| crystal | symmetry | system | method | remark | result | experimental value |
|---|---|---|---|---|---|---|
| tetragonal Cs₃O₄Re | No. 121 | - | rSCAN | - | CBM effective mass 0.97 m_0 | - |
| Fe4Pt | I4/m | spins parallel | DFT (PBEsol) | - | maximum local spin moment 2.597 μ_B; DOS within ~0.4 eV of E_F 0.832 states/eV per atom; spin polarization P close to the Fermi level -24.74 % | - |
| tetragonal PbSe₂Sr | No. 123 | - | r2SCAN meta-GGA | - | CBM effective mass 0.17 m_0 | - |
| hexagonal molybdenum trioxide | No. 173 | - | DFT-LDA | - | harmonic mean of the directional hole effective masses 7.646 m_0 | - |
| Au2In3Bi2 | Fmm2 | - | SevenNet-0 (machine-learned potential) | doubtful: it relaxed to a cell whose proportions differ from the given one's by over 8% | V/N 25.9 Å³/atom | - |
| D0a MoNi₃ | - | - | OFR2 | doubtful: it includes the strain energy of another functional's geometry | heat of formation -0.10 eV atom⁻¹ | - |
| tetragonal Ag₂Ga₂La | No. 139 | lattice fixed to that of LaAg₂Si₂ | r2SCAN meta-GGA | - | DOS within ~0.2 eV of E_F 0.562 states/eV per atom | - |
| CsAgO | I4/mmm | on the lattice of CsAuO | CAM-B3LYP | - | K_0 24 GPa | - |
| rhombohedral Sc₂SeTe₂ | No. 166 | - | DFT-LDA | - | K_0 36 GPa | - |
| cubic AlGaHf₆N | No. 216 | lattice fixed to that of Hf₆InGaN | DFT-LDA | - | DOS within ~0.2 eV of E_F 0.893 states/eV per atom | - |
| MoAl4 | I4/m | - | DFT-LDA | - | V/N 14.8 Å³/atom | - |
| hexagonal Ba₃BiNa₃Sb₂ | No. 189 | - | BLYP | - | harmonic mean of the directional hole effective masses 0.248 m_0 | - |
| orthorhombic C₃Ti₃Zr | No. 63 | - | DFT (PBEsol) | - | V/N 12.0 Å³/atom | - |
| monoclinic Cu₂O₄PdPt | No. 10 | uniaxial ε_[001] = -3%, ε_⊥ = 0 | MACE-MPA-0 (machine-learned potential) | - | strain energy 9.065 meV per atom; longitudinal stress in uniaxial tension (+) or compression (−) -8.766 GPa | - |
| rhombohedral DyPo | No. 166 | - | DFT (PBEsol) | - | V/N 32.0 Å³/atom | DyPo (Fm-3m): volume = 29.99 Å³/atom (diffraction) |
| Cu2SiSe3 | Cm | Cm order with 50% unlike pairs | r2SCAN meta-GGA | - | R(589 nm) 30.45 %; real refractive index (589 nm) 3.184; imaginary part of the refractive index at 589 nm 0.898; real refractive index (193 nm) 2.189; imaginary part of the refractive index at 193 nm 1.993 | - |
| orthorhombic K₂Mg₂Rb₂SiSn | No. 38 | - | r2SCAN meta-GGA | - | V/N 38.9 Å³/atom | - |
| trigonal rhenium hexachloride | No. 162 | (0001)-plane biaxial strain: +2%, cell clamped out of plane | PBEsol+SOC | - | DOS within ~0.2 eV of E_F 0.689 states/eV per atom; maximum local spin moment 0.587 μ_B; largest magnitude of the atomic orbital moment μ_L 0.188 μ_B | - |
| tetragonal Al₂BiLaO₆ | No. 123 | - | TASK | - | theoretical minimum direct band gap 4.382 eV | - |
| tetragonal Co₄CrGa₃ | No. 123 | P = 8 GPa | HSE06 hybrid DFT | - | theoretical band gap 0.00 eV | - |
| hexagonal GaGdHg | No. 194 | - | r2SCAN meta-GGA | - | total magnetic moment per atom 2.51 μ_B/atom | - |
| triclinic CaGeO₇SiZr | No. 1 | - | HSE06 hybrid DFT | - | V/N 13.0 Å³/atom | - |
| tetragonal Pd₅SbZn | No. 123 | - | PET-OMAD-S (machine-learned potential) | - | G_VRH 53.91 GPa; Young's modulus E in the Hill approximation 145.2 GPa; elastic tensor component C11 204.4 GPa; elastic tensor component C12 115.6 GPa; elastic tensor component C13 144.9 GPa; elastic tensor component C33 203.8 GPa | - |
| monoclinic GeHf₂Pt | No. 11 | - | HSE06 hybrid DFT | - | V/N 19.0 Å³/atom | - |